Al(OH)2Cl·2H2O (C2/c): theory against experiment

Volume: expt.: 10.30 Å³/atom (296 K, diffraction) | calculated: r²SCAN+rVV10 10.1 Å³/atom